First-principles data

According to RPBE+D3, the (11-20) surface of wurtzite CdTe in P63mc (7.0 Å film) has a conduction band minimum below the vacuum level of 3.58 eV. Experimentally, CdTe (F-43m) has an electron affinity of 4.28 eV.
According to LDA, the (11-20) surface of Al2NP in P3m1 (8.7 Å film) has a conduction band minimum below the vacuum level of 3.99 eV.
At the BLYP level, the (0001) surface of corundum-type Ga2O3 (t_film = 9.0 Å) shows a conduction band minimum below the vacuum level of 3.81 eV. In the lab, Ga2O3 (C2/m) shows an electron affinity of 4 eV.
According to LDA, the (100) surface of rutile GeO2 (t_film = 15.6 Å) has a conduction band minimum below the vacuum level of 6.30 eV.
At the HSE06 level, the (11-20) surface of Al2AsSb in P3m1 (8.4 Å film) shows a conduction band minimum below the vacuum level of 3.56 eV.
According to WC, the (010) surface of K2Au2GeSe4 in Fddd (14.0 Å film) has a conduction band minimum below the vacuum level of 3.60 eV.
At the LDA level, the (001) surface of rutile (O2Ti) (t_film = 4.4 Å) shows a conduction band minimum below the vacuum level of 4.21 eV. Experiment gives O2Ti (rutile, P42/mnm) an electron affinity of 4 eV (single crystal, derived from Au barrier height, assuming effective mass 9 m0, Au Schottky barrier).
According to PBEsol+D3(BJ)+SOC, the (110) surface of zinc-blende AsGa (t_film = 12.2 Å) has a conduction band minimum below the vacuum level of 4.08 eV. In the lab, it shows an electron affinity of 4.07 eV (single crystal, (110) face, photoelectric threshold minus gap).
According to HSE06@PBE, a sheet of BN (under +1.6% of biaxial strain in its plane) has a conduction band minimum below the vacuum level of 1.00 eV.
At the LDA level, the (100) surface of GaO3Sc in C2/m (t_film = 12.7 Å) shows a conduction band minimum below the vacuum level of 3.55 eV.
According to rev-vdW-DF2, the (10-10) surface of GeSn in P6_3mc (film thickness: 3.7 Å, termination: H) has a conduction band minimum below the vacuum level of 3.68 eV.
At the GGA-PBEsol level, the (111) surface of pyrite-type PdSe2 (t_film = 3.6 Å) shows a conduction band minimum below the vacuum level of 5.32 eV. As measured, PdSe2 (Pbca) has an electron affinity of 4.35 eV (nanostructure, 10.5 nm thick nanosheet).
According to LDA, the (11-20) surface of GeSi in R-3m (film thickness: 3.9 Å, termination: H) has a conduction band minimum below the vacuum level of 3.08 eV.
At the HSE06 level, a (111) film of SrF2 (about 10 Å thick) shows a conduction band minimum below the vacuum level of 1.08 eV.
At the PBE+D3(BJ) level, the (11-20) surface of GaInO4Zn in R3m (t_film = 8.3 Å) shows a conduction band minimum below the vacuum level of 4.61 eV.
At the PBE+D3 level, the (010) surface of O2Si in Cc (t_film = 4.4 Å) shows a conduction band minimum below the vacuum level of 2.72 eV. When O2Si (amorphous) is measured, the electron affinity is 0.9 eV (300 K, approximate).
At the HSE03 level, the (010) surface of O4TiZr in P2_12_12 (t_film = 12.8 Å) shows a conduction band minimum below the vacuum level of 3.51 eV.
According to GGA-PBE, the (11-20) surface of B2NP in R3m (5.8 Å film) (remark: doubtful: the cells may differ in a second way, such as a distortion that only some of them made, so their differences needn't come from the stated change) has a conduction band minimum below the vacuum level of 4.09 eV.
According to HSE06, the (110) surface of Si-III (film thickness: 9.3 Å, termination: H) has a conduction band minimum below the vacuum level of 3.72 eV.
According to r2SCAN+rVV10, a two-dimensional structure of 1T-Se2Sn in P-3m1 (2-layer) has a conduction band minimum below the vacuum level of 5.34 eV. In the lab, Se2Sn (P-3m1) shows an electron affinity of 5.18 eV (n-type).
According to LDA, the (010) surface of MgLa2TiO6 in P21/c (11.1 Å film) has a conduction band minimum below the vacuum level of 3.17 eV.
At the r²SCAN level, the (100) surface of Li3PS2Se2 in P-42_1m (t_film = 15.4 Å) shows a conduction band minimum below the vacuum level of 4.04 eV.
At the GGA-PBE level, the (010) surface of NbO5V in Cm (t_film = 5.5 Å) shows a conduction band minimum below the vacuum level of 4.57 eV.
According to r²SCAN, the (11-20) surface of Ga5PAs2Sb2 in R3m (4.1 Å film) has a conduction band minimum below the vacuum level of 3.75 eV.
At the LDA level, the (11-20) surface of InGaNAs in R3m (7.1 Å film) shows a conduction band minimum below the vacuum level of 4.54 eV.
According to PBE+D3(BJ), a two-dimensional structure of Sb4SeTe5 in P2/m (3-layer) has a conduction band minimum below the vacuum level of 4.40 eV.
According to HSE06, a two-dimensional structure of In2STe (remark: doubtful) has a conduction band minimum below the vacuum level of 3.86 eV.
According to PBEsol+D3, the (100) surface of K2O7Zn6 in P4_2/mnm (t_film = 10.8 Å) has a conduction band minimum below the vacuum level of 3.94 eV.
At the PBEsol+D3 level, the (010) surface of CLi in Immm (t_film = 12.1 Å) shows a conduction band minimum below the vacuum level of 3.46 eV.
According to GGA-PBEsol, a film, in (001) orientation, of BrLi (approx. thickness 14 Å, Cu instead of the outermost Li) has a conduction band minimum below the vacuum level of 4.11 eV.
According to GGA-PBE, the (001) surface of Sn2GeSi in C2/m (15.0 Å film, hydrogen-capped) has a conduction band minimum below the vacuum level of 4.20 eV.
At the GGA-PBE level, a C-on-P substitution (site 2 of 3) in a sheet of PSi (sublattice concentration 1/18) shows a conduction band minimum below the vacuum level of 5.20 eV.